Al2SeS, atomically thin sheet by PBE0@PBE (remark: doubtful) → ionization potential (IP) 6.9 eV
Sr4Ga2PN (Amm2) by DFT (LDA) (remark: doubtful: it includes the strain energy of another functional's geometry) → formation energy from the elements -0.7 eV/atom
gamma-silver(I) iodide by HSE06@PBE → computed smallest direct gap 2.427 eV [measured: band gap 2.91 eV (sphalerite, 4 K, direct)]
LiScFe2O4 (P4/mmm, tetragonal), 6 GPa by DFT-PBE → atomic volume 10 Å^3/atom
Nb2Ru4CuAl3 (Amm2, orthorhombic) by DFT (LDA) → electronic density of states near the Fermi level (within about 0.2 eV) 0.523 states/eV per atom
WReS3Te (P3m1, trigonal) by PET-OMat-S (machine-learned potential) (remark: doubtful: it includes the strain energy of another functional's geometry) → formation energy from the elements -0.3 eV/atom
SnSi3C2Ge2 (Cm), +0.5% biaxial strain in the (001) plane by DFT-r2SCAN → total energy per atom referenced to zero strain 0.515 meV per atom, mean biaxial stress (tension positive) 1.161 GPa
lithium calcium aluminum fluoride (P-31c, trigonal), (0001) in-plane biaxial strain of +0.75% by HSE06@PBE → computed energy band gap 10.1 eV [measured: unstrained LiCaAlF6 (P-31c): band gap 12.65 eV (single crystal, synchrotron VUV reflection and luminescence excitation spectra)]
AgIn4 (I4/mmm) by DFT-PBEsol → atomic volume 23 Å^3/atom
Nb3V3Sn2 (R32, rhombohedral) by MACE-MPA-0 (machine-learned potential) → elastic stiffness coefficient c44 71.24 GPa
Ti2Nb2Co5Ni (P4/mmm, tetragonal), [110] axis strained uniaxially by -0.75% by DFT-PBE → cell length a 3.039 angstrom, unit-cell edge length c 14.30 angstrom, ρ_calc 7.985 g cm⁻³, average distance from each atom to its closest neighbor 2.544 angstrom, shortest Nb–neighbor distance in the first coordination shell 2.537 angstrom, distance from Nb to its farthest first-shell neighbor 2.695 angstrom
Fe3CoPt3Ni5 (Pmm2, orthorhombic), +3% biaxial strain parallel to (001), zero out-of-plane strain by PET-OMat-S (machine-learned potential) → total energy per atom referenced to zero strain 26.73 meV per atom, mean biaxial stress (tension positive) 10.89 GPa
FeYAsS (P4/nmm, tetragonal), antiferromagnetic order between adjacent (001) planes by WC → net magnetic moment μ 0.0 Bohr magnetons per atom
BWO (Aea2, orthorhombic) by DFT-PBEsol → formation energy from the elements -1.8 eV/atom [measured: Bi2WO6 (Pca21): formation enthalpy -1441 kJ/mol (oxide-melt solution calorimetry)]
Cd3ZnSe4 (P3m1, trigonal), (0001) in-plane biaxial strain of -1.5% by DFT-PBEsol → hole effective mass (harmonic mean over directions) 0.169 mₑ, total energy per atom referenced to zero strain 3.698 meV per atom, mean biaxial stress (tension positive) -1.352 GPa
wurtzite MgSe (P63mc) by GLLB-SC → computed smallest direct gap 5.019 eV [measured: MgSe (zincblende, F-43m): band gap 4.0 eV]
PbPtHfO4 (I4mm) by SCAN → computed energy band gap 0.9 eV
hcp Re (P63/mmc), -0.75% biaxial strain in the (0001) plane by EAM (force field) (remark: without LO-TO splitting) → highest Γ-point phonon frequency 249 1/cm
La2CoGeO6 (P4/mmm, tetragonal) by MACE-MPA-0 (machine-learned potential) → atomic volume 12 Å^3/atom
Mg3SiTe (Pmmm) by DFT (LDA) (remark: without LO-TO splitting) → highest Γ-point phonon frequency 511 1/cm
CrB-type CaSi (Cmcm), at 2 GPa by DFT-PBEsol → cell length a 4.422 angstrom, cell parameter along the b axis 10.54 angstrom, unit-cell edge length c 3.832 angstrom, ρ_calc 2.535 g cm⁻³, average distance from each atom to its closest neighbor 2.716 angstrom, shortest Si–neighbor distance in the first coordination shell 2.413 angstrom [measured: CaSi (Cmcm): a = 4.59, b = 10.795, c = 3.91 Å (diffraction, on the paper's own axes); CaSi (orthorhombic, Cmcm) at ambient pressure: density 2.39 g/cm³ (298 K)]
Ir2Si (P63/mmc, hexagonal), 5 GPa by MS2 → electronic density of states near the Fermi level (within about 0.2 eV) 0.456 states/eV per atom
K3NaS2O8 (P-3m1, trigonal), +2.4% biaxial strain parallel to (10-10), zero out-of-plane strain by optB88-vdW → electron effective mass m* 0.50 mₑ
AuAg12In3 (Pmmm) by DFT-PBEsol → atomic volume 17 Å^3/atom
Sc2AlN3 (P-3m1, trigonal) by DFT-PBEsol → cell length a 3.075 angstrom, unit-cell edge length c 14.95 angstrom, ρ_calc 4.311 g cm⁻³, average distance from each atom to its closest neighbor 2.153 angstrom
orthorhombic zinc germanium nitride (Pna21, orthorhombic), [001]–[010] shear strain: +3% by DFT-PBEsol → hole effective mass (harmonic mean over directions) 0.479 mₑ, total energy per atom referenced to zero strain 2.790 meV per atom, shearing stress (τ) 2.626 GPa
Ba3ZrTi2O9 (P4/mmm, tetragonal), (001) in-plane biaxial strain of -2.4% by PET-OMAD-S (machine-learned potential) → total energy per atom referenced to zero strain 17.46 meV per atom, mean biaxial stress (tension positive) -9.199 GPa
W2S3Se, atomically thin sheet, uniaxial strain of +0.5% parallel to the shortest primitive vector by PBE0@PBE (remark: doubtful) → ionization potential (IP) 5.9 eV
GeCSe4 (C2/m, monoclinic), in the unit cell of SnCSe4 by WC → computed energy band gap 0.0 eV
YHf2Zr (P-6m2, hexagonal), 1.5 GPa by LAK → atomic volume 26 Å^3/atom
ScNbPS2 (R3m, rhombohedral), (0001) in-plane biaxial strain of -0.5% by PBE+D3(BJ) → atomic volume 18 Å^3/atom
chromium diselenide, atomically thin sheet, uniaxially strained in-plane by +4%, normal to a shortest lattice vector by SevenNet-l3i5 (machine-learned potential) → total energy per atom referenced to zero strain 4.435 meV per atom, in-plane uniaxial stress (+ tensile, − compressive) 0.999 N/m